DFT results

Hf4CN2 (P1) by HISS => D(E) averaged from about 0.4 eV below to about 0.4 eV above EF 0.228 states/eV per atom
Nb3Au2 (I4/mmm), Ca on the Au site (Ca_Au), 1-in-10 replacement by GGA-PBEsol => D(E) averaged from about 0.4 eV below to about 0.4 eV above EF 0.663 states/eV per atom
PtSi2 (Pnnm), Bi on the Si site (Bi_Si), 1-in-16 replacement by DFT-LDA => D(E) averaged from about 0.4 eV below to about 0.4 eV above EF 0.331 states/eV per atom
SrPt4In (F-43m), Al on the In site (Al_In), 1-in-4 replacement by DFT-LDA => D(E) averaged from about 0.4 eV below to about 0.4 eV above EF 0.427 states/eV per atom
Ba3CaSn2O9 (P-3m1) by HSE => D(E) averaged from about 0.4 eV below to about 0.4 eV above EF 0.663 states/eV per atom
MgAu5Ag2 (C2/m) by GGA-PBEsol => D(E) averaged from about 0.4 eV below to about 0.4 eV above EF 0.281 states/eV per atom
yttrium nickelate (Pnma) by r²SCAN => D(E) averaged from about 0.4 eV below to about 0.4 eV above EF 0.124 states/eV per atom, spin polarization around the Fermi energy 98.58 %, maximum local spin moment 0.966 μ_B [experiment: YNiO3 (monoclinic distorted perovskite, insulating state, P21/c): ordered moment = 1.4 μB (powder, for Ni)]
Zr3TiSeTe7 (P3m1), neutral Se on the Te site (Se_Te) (site 7 of 7), 36-site supercell by HSE12 => D(E) averaged from about 0.4 eV below to about 0.4 eV above EF 0.219 states/eV per atom
Sc2Rh4TlAl (P4/mmm) by HSE => D(E) averaged from about 0.4 eV below to about 0.4 eV above EF 0.183 states/eV per atom
CaAgZn4 (F-43m) by GGA-PBEsol => D(E) averaged from about 0.4 eV below to about 0.4 eV above EF 0.397 states/eV per atom
Cs2KCdF6 (C2/m), neutral vacant Cs site (Va_Cs), 30-site supercell by r²SCAN (remark: doubtful) => D(E) averaged from about 0.4 eV below to about 0.4 eV above EF 0.583 states/eV per atom
ThCr2Si2-type LaCo2Si2, neutral vacant Si site (Va_Si), 25-site supercell by rMS-RPBEl => D(E) averaged from about 0.4 eV below to about 0.4 eV above EF 0.655 states/eV per atom
Ti8CN4 (P-4m2), Hf substituting for Ti (site 4 of 4), 1 in 16 by optB88-vdW => D(E) averaged from about 0.4 eV below to about 0.4 eV above EF 0.545 states/eV per atom
Sc2Pd9Te (P4/mmm) by r²SCAN => D(E) averaged from about 0.4 eV below to about 0.4 eV above EF 0.604 states/eV per atom
PtPd14Cu (Amm2) by HSE => D(E) averaged from about 0.4 eV below to about 0.4 eV above EF 1.174 states/eV per atom
V3Cr5 (Im-3m), Co on the Cr site (Co_Cr) (next to 8 Cr), 1-in-20 replacement by GGA-PBEsol => D(E) averaged from about 0.4 eV below to about 0.4 eV above EF 0.768 states/eV per atom